Calculated properties

- Ir<sub>2</sub>HgSe<sub>4</sub> (space group No. 10): HSE06 calculated bandgap 0.44 eV
- Gd<sub>6</sub>O(CO<sub>3</sub>)<sub>6</sub>(OH)<sub>4</sub> (space group No. 143): r2SCAN K<sub>0</sub> 108 GPa
- YAlO3 (space group P63cm), (11-20) surface: band alignment (HSE06, as a correction to r2SCAN) HSE06 conduction band offset relative to GaAs 2.78 eV, HSE06 hole injection barrier from GaAs 1.55 eV, limiting band-offset barrier for carriers from GaAs at the most stable face (HSE06) 1.55 eV
- hexagonal Mg<sub>3</sub>BN<sub>3</sub>: r2SCAN crystal density 2.42 g/cc, decomposition energy ΔE<sub>d</sub> (compound minus competing phases) 12 meV/atom, atomisation energy per atom 4.71 eV per atom; vs measured: density 2.39 g/cm³ (hexagonal, Mg3BN3(I), low-pressure phase)
- chalcopyrite BeSiAs<sub>2</sub>, put: acceptor, on: cation, density: saturated, kelvin: 300, level: hse06-edges: py-sc-fermi, on r2SCAN's energies with HSE06's band edges base-10 logarithm of the hole carrier concentration per cubic centimeter at 300 K 16.8, log₁₀(incorporated acceptor concentration/cm⁻³) 17.9, electron chemical potential at 300 K measured from the top of the valence band 0.16 eV
- In<sub>2</sub>Se<sub>3</sub> (space group No. 36): r2SCAN+rVV10 surface energy weighted by Wulff facet area fractions 0.29 J/m², relative area of the most exposed facet family in the Wulff construction 66 %, Wulff shape flatness 3.2
- KNa2Cu2AgP2 (space group P-3m1): r2SCAN total magnetic moment per atom 0.00 μB/atom
- Ti<sub>2</sub>CN (space group No. 194): r2SCAN crystal density 5.06 g/cc, decomposition energy ΔE<sub>d</sub> (compound minus competing phases) 129 meV/atom, atomisation energy per atom 6.82 eV per atom, D(E<sub>F</sub>) 0.33 per eV per atom
- Pt<sub>2</sub>Nd<sub>2</sub>O<sub>7</sub> (space group No. 227): r2SCAN mean atomic volume 12.9 Å³/atom; vs measured: volume 12.80 Å³/atom (diffraction)
- NiAlO(AsO4) (space group C2/c), start: r²SCAN: spin-polarised G0W0@r2SCAN energy of the lowest unoccupied d state above the CBM (G0W0 from r2SCAN) 0.00 eV
- B3As2P (space group Cmc21), interstitial H: r2SCAN, against HSE06's band edges donor ionization energy ΔE<sub>D</sub> from the conduction band edge 1.23 eV, energy of the defect's acceptor level (E<sub>VBM</sub> = 0) 0.57 eV, ionization energy of the deepest defect level, measured from the nearer band edge 0.57 eV, ΔE<sub>form</sub>(H_i, q = +1) at the VBM 2.63 eV
- Mo<sub>2</sub>Ti<sub>6</sub>N<sub>9</sub> (space group No. 71): r2SCAN G 154 GPa, Young's modulus E 389 GPa
- MgBeC (space group P4/nmm): HSE06 calculated minimum direct band gap 2.62 eV
- CoMnSc (space group No. 63): r2SCAN total magnetic moment per atom 1.26 μB/atom
- Nb<sub>7</sub>Ni<sub>3</sub>O<sub>20</sub> (space group No. 8): r2SCAN formation energy -2.55 eV per atom
- SbO<sub>5</sub>N (space group No. 14), (001) surface plane: band alignment in G0W0 (on r2SCAN's bands) E<sub>vac</sub> − E<sub>VBM</sub> at the G0W0 level 10.36 eV, G0W0 electron affinity of the most stable surface 5.56 eV
- Mn<sub>35</sub>Sb<sub>2</sub>O<sub>40</sub> (space group No. 2): r2SCAN+U crystal density 5.30 g/cc, decomposition energy ΔE<sub>d</sub> (compound minus competing phases) 21 meV/atom
- Pd<sub>23</sub>Ba<sub>12</sub>B (space group No. 156): r2SCAN mean atomic volume 22.0 Å³/atom
- Ba3HfO5 (space group Amm2): r2SCAN mean atomic volume 18.0 Å³/atom
- B<sub>3</sub>AsP<sub>2</sub> (space group No. 36): HSE06+D3 calculated minimum direct band gap 1.66 eV, calculated SOC-corrected band gap 1.62 eV, crystal density 3.95 g/cc, decomposition energy ΔE<sub>d</sub> (compound minus competing phases) 13 meV/atom
- TaHfYO<sub>6</sub> (space group No. 19): HSE06 formation energy -3.45 eV per atom
- Pt<sub>2</sub>TlS<sub>3</sub> (space group No. 164): r2SCAN+rVV10 mean atomic volume 21.3 Å³/atom
- ZnGaON (space group R3m): HSE06 calculated bandgap 2.52 eV
- SnPt<sub>2</sub>Ge (space group No. 59): r2SCAN K<sub>0</sub> 154 GPa